Within LDA (VWN), CHf in #186 is found to have a calculated bandgap of 0.00 eV.

Experiment gives NbO4Y (monoclinic fergusonite, C2/c) a band gap of 4.55 eV (powder, UV-vis diffuse reflectance). Within PBE+rVV10L, NbO4Y in #31 is found to have a calculated bandgap of 2.77 eV.

As measured, MoTe2 (2H) has a band gap of 1.0 eV (approximate value). 3R-MoTe2 in #160 was studied in rev-vdW-DF2, where its calculated bandgap equals 0.74 eV.

Experimentally, unstrained ClCs (ClCs type, Pm-3m) has a band gap of 8.3 eV (mostly low-temperature values). rock salt ClCs in #225 (+2% uniaxial strain along [110], other dimensions held) was studied in HSE06 hybrid DFT, where its calculated bandgap equals 6.20 eV.